Calculated properties

GGA-PBEsol run on NaIBr (Cm) (remark: doubtful) finished: hole eff. mass (directional harmonic avg.) = 0.257 m0
GGA-PBEsol run on ZnZrN2 (I4_1/amd) finished: bulk modulus = 183 GPa
rVV10 run on C9H8BrNTe (P-1) (remark: without LO-TO splitting) finished: ω_max(Γ) = 3136 cm-1
Stillinger-Weber (force field) run on HgCd3S3Te (P3m1) finished: VRH shear modulus G = 29.01 GPa, Hill-averaged Young's modulus = 74.48 GPa, C11 = 96.82 GPa, C12 = 38.95 GPa, C13 = 35.43 GPa, C33 = 103.7 GPa
HSE run on InGaAsSb (Pmmn) finished: calculated energy gap = 0.00 eV
SG4 run on Ca8Cu (Fm-3m) finished: bulk modulus = 20 GPa
r²SCAN run on BaCuO2 (Cmmm), +1.6% uniaxial strain along [010] finished: lattice parameter a = 5.649 angstrom, b lattice parameter = 11.76 angstrom, cell length c = 3.708 angstrom, calculated density = 6.281 g cm⁻³, average nearest-neighbour interatomic distance = 2.158 angstrom, d_min(Ba–first shell) = 2.688 angstrom
SevenNet-l3i5+D3(BJ) (machine-learned potential) run on Mg2Ga2Te2Se3 (P-3m1) finished: C44 = 7.75 GPa, polycrystalline Poisson's ratio ν (Hill average) = 0.357
vdW-DF-C09 run on PdAu2In4 (R-3m) finished: volume = 22.2 A^3/atom
GGA-PBEsol run on ScGaBr6 (Fm-3m) (remark: doubtful) finished: hole eff. mass (directional harmonic avg.) = 1.010 m0
HSE03 run on Mo3IrPtAl3 (P3), P3 order with 50% unlike pairs (remark: doubtful: it includes the strain energy of another functional's geometry) finished: ΔE vs. R3 order = -4.431 meV per atom
HLE17 run on dry ice (CO2), at 2 GPa finished: calculated smallest valence-to-conduction band gap at the same k-point = 8.565 eV
OFR2 run on TaMoCN (P3m1), +1% biaxial strain in the (0001) plane finished: DOS near E_F (about ±0.4 eV) = 0.427 states/eV per atom
MACE-MPA-0 (machine-learned potential) run on BaAl4O7 (C2/c), +3.6% uniaxial strain along [001] finished: energy relative to the unstrained structure = 8.695 meV per atom, σ (uniaxial, tension positive) = 5.427 GPa
GGA-PBEsol run on BeO2 (Pa-3) finished: softest optical mode frequency at q = 0 (negative if unstable) = 375.0 cm-1, mean clamped-ion dielectric constant = 3.839, orientationally averaged refractive index in the long-wavelength limit = 1.959, birefringence (n_e − n_o) = 0.000
GAM run on AgBC4N4 (P-43m), -1.6% biaxial strain in the (001) plane finished: median of the energy distribution of optical transitions = 7.747 eV, energy relative to the unstrained structure = 0.205 meV per atom, average in-plane stress (tensile positive) = -0.110 GPa
HISS run on pyrochlore PbSnO3 finished: volume = 14.6 A^3/atom; vs measured: volume = 15.39 Å³/atom (diffraction)
r²SCAN run on BaSbAs (P2_1/m), +1% uniaxial strain along [001] finished: lattice parameter a = 4.641 angstrom, b lattice parameter = 4.335 angstrom, cell length c = 10.06 angstrom, calculated density = 5.601 g cm⁻³, average nearest-neighbour interatomic distance = 2.959 angstrom, d_min(Sb–first shell) = 2.906 angstrom
MACE-MPA-0 (machine-learned potential) run on UV2 (Fd-3m) finished: volume = 16.3 A^3/atom
GGA-PBEsol run on BiGa2FeO6 (R3), on the lattice of BiIn2FeO6 finished: C11 = 74.60 GPa, C12 = 45.81 GPa, C13 = -50.10 GPa, C33 = -256.2 GPa, C44 = -2.89 GPa, maximum local spin moment = 3.754 Bohr magnetons
r²SCAN+D3(BJ) run on Hf2TaS5Te (P3m1), +1.6% biaxial strain in the (0001) plane finished: DOS near E_F (about ±0.2 eV) = 0.363 states/eV per atom, average in-plane stress (tensile positive) = 2.218 GPa
GGA-PBEsol run on Ta3Ru (Pm-3n) finished: bulk modulus = 249 GPa
GGA-PBEsol run on ordered NiS0.5Se0.5 (P-4m2), on the lattice of Pt2SSe (remark: doubtful) finished: maximum local spin moment = 0.056 Bohr magnetons
r²SCAN run on ScMnSi (P4/nmm) finished: volume = 16.1 A^3/atom